r2SCAN meta-GGA gives the Ti2LaKO6 (1 0 0) surface (I-42m) (8.2 Å film) a surface formation energy of 1.09 J m-2. In experiments on Mo (Im-3m), the volume is 15.57 Å³/atom (diffraction). MACE-MPA-0 (machine-learned potential) predicts that Mo (molybdenum) (R-3m) has an atomic volume of 15.6 Å3/atom.